Ta5VC6 (P-3m1), -1.5% uniaxial strain along [11-20] by PBE => atomic volume 10.8 Å^3/atom
B1 PbS by PET-MAD-S 1.6 (machine-learned potential) => atomic volume 26.8 Å^3/atom; vs experimental value: volume = 26.15 Å³/atom (diffraction)
Fe5Co6Pt2Ni (P4mm) by r2SCAN => DOS within ~0.4 eV of EF 0.506 states/eV per atom, spin polarisation near the Fermi level -48.74 %, maximum local spin moment 3.003 μB
Pb4Zr2Sb2O13 (Imm2), at p = 6 GPa by HSE06@PBE => computed band gap Eg 2.51 eV
HfPtS4 (P2/m) by PBE+D3(BJ) => atomic volume 19.8 Å^3/atom
ordered W0.5Mo0.5O3 (P4mm), under biaxial strain of -0.75% in the (001) plane by PBE (remark: doubtful) => unit cell dimension c 4.110 Å, d_min(O–first shell) 1.711 Å, lattice strain perpendicular to the (001) planes 1.074 %
Ge2SbAlTe5 (P3m1) by LDA => atomic volume 26.6 Å^3/atom
Ag2PdSn (Pm), at the lattice parameters of Ag2NiSn by PBE => DOS within ~0.2 eV of EF 0.316 states/eV per atom
KNaZn2F6 (Fm-3m), at p = 9 GPa by PET-OMAD-S (machine-learned potential) (remark: without LO-TO splitting) => ω_max(Γ) 628 cm-1
BaTiO3 (Amm2), -1.2% biaxial strain in the (001) plane by rigid-ion Morse (force field) (remark: doubtful) => ΔE vs. the undeformed cell 4.090 meV/atom, direction-averaged in-plane stress σip (positive for tension) -4.351 GPa
Rb3NbO8 (I-42m) by r2SCAN (remark: doubtful) => hole effective mass mh* harmonically averaged over directions 4.788 m_e
W3SO12 (Pmmm) by PBEsol (remark: doubtful: it includes the strain energy of another functional's geometry) => heat of formation -1.64 eV per atom